## Te (C2/m)
DFT (PBEsol) results
theoretical density: 6.783 g/cm³
mean nearest-neighbour distance: 3.099 angstrom
cell parameter a: 7.525 angstrom
b-axis length: 4.349 angstrom
c-axis length: 5.728 angstrom
lattice angle β of the conventional cell: 90.02 deg
experiment: Te (hexagonal chains, P3121): density 6.25 g/cm³ (298 K)

## Nb1 O4 Ti1 (I4_1md)
DFT (PBE) results
theoretical density: 4.971 g/cm³
mean nearest-neighbour distance: 2.002 angstrom
cell parameter a: 6.740 angstrom
c-axis length: 6.022 angstrom
⟨d⟩ from the Ti site to its 6 NNs: 2.015 angstrom

## Hf1 O4 Sn1 (R-3m)
DFT (PBEsol) results
theoretical density: 9.242 g/cm³
mean nearest-neighbour distance: 2.176 angstrom
cell parameter a: 3.527 angstrom
c-axis length: 18.08 angstrom
⟨d⟩ from the Sn site to its 8 NNs: 2.194 angstrom

## Nb2S5 (Pmmn)
DFT (LDA) results
theoretical density: 3.350 g/cm³
mean nearest-neighbour distance: 2.259 angstrom
cell parameter a: 4.594 angstrom
b-axis length: 15.08 angstrom
c-axis length: 4.954 angstrom
shortest Nb nearest-neighbor distance: 2.155 angstrom

## Bi2 O2 S1 (I4/mmm)
DFT (PBE) results
theoretical density: 8.768 g/cm³
mean nearest-neighbour distance: 2.514 angstrom
cell parameter a: 3.876 angstrom
c-axis length: 12.15 angstrom
⟨d⟩ from the S site to its 20 NNs: 3.516 angstrom

## Al4 Bi1 Sb3 (P-4m2)
DFT (PBE) results
theoretical density: 4.574 g/cm³
mean nearest-neighbour distance: 2.713 angstrom
cell parameter a: 4.451 angstrom
c-axis length: 12.50 angstrom
⟨d⟩ from the Al site to its 4 NNs: 2.720 angstrom

## ZrSi3O8 (P3)
DFT (PBE) results
theoretical density: 2.224 g/cm³
mean nearest-neighbour distance: 1.653 angstrom
c-axis length: 9.201 angstrom
⟨d⟩ from the Zr site to its 4 NNs: 1.957 angstrom

## AlBAs2 (P3m1)
DFT (r2SCAN) results
theoretical density: 4.277 g/cm³
mean nearest-neighbour distance: 2.201 angstrom
cell parameter a: 3.677 angstrom
c-axis length: 18.67 angstrom

## C1 Sn1 (P6_3/mmc)
rev-vdW-DF2 results
theoretical density: 5.233 g/cm³
mean nearest-neighbour distance: 2.074 angstrom
cell parameter a: 3.593 angstrom
c-axis length: 7.421 angstrom
⟨d⟩ from the Sn site to its 3 NNs: 2.074 angstrom

## Al3 As1 P1 Sb1 (Cm)
DFT (PBE) results
theoretical density: 3.480 g/cm³
mean nearest-neighbour distance: 2.456 angstrom
cell parameter a: 13.63 angstrom
b-axis length: 4.110 angstrom
c-axis length: 5.811 angstrom
lattice angle β of the conventional cell: 115.2 deg

## ordered Sn0.5Ge0.5Se (P4mm)
rev-vdW-DF2 results
theoretical density: 5.604 g/cm³
mean nearest-neighbour distance: 2.759 angstrom
cell parameter a: 5.018 angstrom
c-axis length: 4.110 angstrom
⟨d⟩ from the Se site to its 4 NNs: 2.800 angstrom

## D022 NbPd3
DFT (PBE) results
theoretical density: 10.98 g/cm³
mean nearest-neighbour distance: 2.779 angstrom
cell parameter a: 3.930 angstrom
c-axis length: 8.067 angstrom
⟨d⟩ from the Pd site to its 12 NNs: 2.804 angstrom
experiment: a = 3.87, c = 7.96 Å (diffraction)

## Co1 Cu1 W1 (P3_112)
DFT (LDA) results
theoretical density: 14.15 g/cm³
mean nearest-neighbour distance: 2.486 angstrom
cell parameter a: 4.418 angstrom
c-axis length: 6.381 angstrom
⟨d⟩ from the Cu site to its 12 NNs: 2.572 angstrom

## O5 V1 W1 (I4mm)
DFT (r2SCAN) results
theoretical density: 4.512 g/cm³
mean nearest-neighbour distance: 1.817 angstrom
cell parameter a: 5.095 angstrom
c-axis length: 8.927 angstrom
⟨d⟩ from the V site to its 5 NNs: 1.822 angstrom

## O1 Rb1 Se1 Y1 (Pmm2)
DFT (PBEsol) results
theoretical density: 3.795 g/cm³
mean nearest-neighbour distance: 2.463 angstrom
cell parameter a: 3.765 angstrom
b-axis length: 4.625 angstrom
c-axis length: 6.769 angstrom
⟨d⟩ from the Y site to its 2 NNs: 2.144 angstrom

## SiSn (R3m)
DFT (r2SCAN) results
theoretical density: 4.495 g/cm³
mean nearest-neighbour distance: 2.545 angstrom
cell parameter a: 4.232 angstrom
c-axis length: 73.42 angstrom
⟨d⟩ from the Sn site to its 4 NNs: 2.668 angstrom

## ordered Sn0.5Si0.5O2 (Cmmm), Pm order with 67% unlike pairs
DFT (PBEsol) results
theoretical density: 5.871 g/cm³
mean nearest-neighbour distance: 1.838 angstrom

## Ag1 Li1 Te1 (Pnma)
DFT (PBEsol) results
theoretical density: 6.340 g/cm³
mean nearest-neighbour distance: 2.740 angstrom
cell parameter a: 7.137 angstrom
b-axis length: 4.240 angstrom
c-axis length: 8.391 angstrom
⟨d⟩ from the Ag site to its 16 NNs: 3.400 angstrom

## Nb1 S4 Sn1 (P-6m2)
rev-vdW-DF2 results
theoretical density: 4.556 g/cm³
mean nearest-neighbour distance: 2.549 angstrom
cell parameter a: 3.462 angstrom
c-axis length: 11.94 angstrom
⟨d⟩ from the Sn site to its 6 NNs: 2.588 angstrom

## CuPt-ordered Ga2SbAs (R3m)
DFT (PBEsol) results
theoretical density: 5.453 g/cm³
mean nearest-neighbour distance: 2.503 angstrom
cell parameter a: 4.166 angstrom
c-axis length: 20.43 angstrom
⟨d⟩ from the Sb site to its 4 NNs: 2.603 angstrom

## ordered SnS0.5Se0.5 (R-3m), R-3m order with 25% unlike pairs
DFT (PBEsol) results
theoretical density: 5.795 g/cm³
mean nearest-neighbour distance: 2.913 angstrom
cell parameter a: 4.136 angstrom
c-axis length: 80.89 angstrom

## O4 Ru1 Ti1 (Cmmm)
DFT (PBE) results
theoretical density: 5.463 g/cm³
mean nearest-neighbour distance: 1.971 angstrom
cell parameter a: 6.546 angstrom
b-axis length: 6.661 angstrom
c-axis length: 2.969 angstrom
⟨d⟩ from the Ru site to its 6 NNs: 1.992 angstrom

## Br1 Sb1 W1 (P-6m2)
rev-vdW-DF2 results
theoretical density: 9.619 g/cm³
mean nearest-neighbour distance: 2.751 angstrom
cell parameter a: 3.219 angstrom
c-axis length: 14.83 angstrom
⟨d⟩ from the Sb site to its 3 NNs: 2.819 angstrom

## Li6CoSn2 (P-62m)
DFT (PBEsol) results
theoretical density: 3.659 g/cm³
mean nearest-neighbour distance: 2.723 angstrom
cell parameter a: 7.905 angstrom
c-axis length: 2.835 angstrom
⟨d⟩ from the Sn site to its 11 NNs: 2.900 angstrom

## LiHgC12 (P6/mmm)
DFT (PBEsol) results
theoretical density: 3.478 g/cm³
mean nearest-neighbour distance: 1.656 angstrom
cell parameter a: 4.285 angstrom

## CO2 (P3221)
DFT (PBEsol) results
theoretical density: 3.413 g/cm³
mean nearest-neighbour distance: 1.391 angstrom
cell parameter a: 4.023 angstrom
c-axis length: 4.583 angstrom
⟨d⟩ from the C site to its 4 NNs: 1.394 angstrom
experiment: CO2 (dry ice, Pa-3): density 1.563 g/cm³

## RuPbS4 (Cmmm)
DFT (PBEsol) results
theoretical density: 5.648 g/cm³
mean nearest-neighbour distance: 2.387 angstrom
cell parameter a: 8.137 angstrom
b-axis length: 8.193 angstrom
c-axis length: 3.850 angstrom
⟨d⟩ from the Pb site to its 6 NNs: 2.644 angstrom

## Ge1 Sc2 Se2 Te2 (I-4m2)
DFT (r2SCAN) results
theoretical density: 5.135 g/cm³
mean nearest-neighbour distance: 2.797 angstrom
cell parameter a: 5.670 angstrom
c-axis length: 11.58 angstrom
⟨d⟩ from the Sc site to its 6 NNs: 2.823 angstrom

## Pb1 S2 Sn1 (R-3m)
DFT (PBE) results
theoretical density: 6.229 g/cm³
mean nearest-neighbour distance: 2.947 angstrom
cell parameter a: 4.190 angstrom
c-axis length: 20.52 angstrom
⟨d⟩ from the S site to its 6 NNs: 2.963 angstrom
experiment: Pb1 S2 Sn1 (teallite, Pnma): density 6.36 g/cm³ (measured on mineral)

## Cu1 In1 Ni1 Sn1 (F-43m)
DFT (PBEsol) results
theoretical density: 8.648 g/cm³
mean nearest-neighbour distance: 2.810 angstrom
cell parameter a: 6.489 angstrom
⟨d⟩ from the In site to its 8 NNs: 2.810 angstrom

## In3 N4 Y1 (C2/m)
DFT (PBE) results
theoretical density: 7.532 g/cm³
mean nearest-neighbour distance: 2.332 angstrom
cell parameter a: 11.10 angstrom
b-axis length: 3.396 angstrom
c-axis length: 5.812 angstrom
lattice angle β of the conventional cell: 100.0 deg

## Cu1 Ge1 Te2 (P4/mmm)
DFT (PBEsol) results
theoretical density: 7.253 g/cm³
mean nearest-neighbour distance: 2.798 angstrom
cell parameter a: 4.002 angstrom
c-axis length: 5.596 angstrom
⟨d⟩ from the Ge site to its 6 NNs: 2.819 angstrom